1. hexagonal RbK3Pt2C4 (P6_3mc): r2SCAN meta-GGA magnetic moment 0.0 μB/atom
2. rhombohedral YbSnO3 (R-3): r2SCAN meta-GGA magnetic moment 0.0 μB/atom
3. orthorhombic K2MnS2 (Ibam): HSE06 hybrid DFT magnetic moment 0.0 μB/atom
4. cubic Pt7Sb (Fm-3m): r2SCAN meta-GGA magnetic moment 0.0 μB/atom
5. Co8P (Cmmm): r2SCAN meta-GGA (remark: the magnetic order is undecided) magnetic moment 1.4 μB/atom
6. orthorhombic ScCoGe2 (Immm): r2SCAN meta-GGA magnetic moment 0.0 μB/atom
7. tetragonal BaSbF5 (P4/nmm): DFT (PBE) magnetic moment 0.0 μB/atom
8. orthorhombic V3Re5 (Cmmm): DFT (PBE) magnetic moment 0.0 μB/atom
9. rhombohedral Sm2Zn6As7 (R-3m): r2SCAN meta-GGA (remark: 4f moments left out) magnetic moment 0.0 μB/atom
10. orthorhombic AgHgOI (I2_12_12_1): r2SCAN+D4 magnetic moment 0.0 μB/atom
11. tetragonal Np2Ru2Sn (P4/mbm): r2SCAN meta-GGA magnetic moment 1.2 μB/atom
12. tetragonal Co2SiO4 (I-42d): r2SCAN+U magnetic moment 0.0 μB/atom
13. monoclinic CsTlO2 (C2/c): HSE06+D3 magnetic moment 0.0 μB/atom
14. hexagonal Nd3MnAlS7 (P6_3): r2SCAN meta-GGA (remark: 4f moments left out) magnetic moment 0.0 μB/atom
15. Mg2ScNbO6 (R3): r2SCANh magnetic moment 0.0 μB/atom
16. Li4CuCl5 (P3m1): r2SCAN meta-GGA magnetic moment 0.0 μB/atom
17. CuGa3P2Se2 (P-4m2): r2SCAN meta-GGA magnetic moment 0.0 μB/atom
18. RhPd2PtZn4 (I4/mmm): r2SCAN meta-GGA magnetic moment 0.0 μB/atom
19. tetragonal LaVTeO6 (P-42_1m): r2SCAN+rVV10 magnetic moment 0.0 μB/atom
20. BaMg5P4 (P2/c): r2SCAN+rVV10 magnetic moment 0.0 μB/atom
21. monoclinic YbTaO4 (C2/c): DFT (PBE) magnetic moment 0.2 μB/atom [experimental value: YbTaO4 (M' monoclinic, P2/c): saturation moment per atom = 0.249 μB (powder, isothermal magnetization up to 14 T)]
22. La3Ni10H17 (P-31m): r2SCAN meta-GGA magnetic moment 0.0 μB/atom
23. rhombohedral Li8Pb2Bi (R-3m): r2SCAN meta-GGA magnetic moment 0.0 μB/atom
24. Na4Ti11O24 (P21/m): r2SCAN+rVV10 magnetic moment 0.0 μB/atom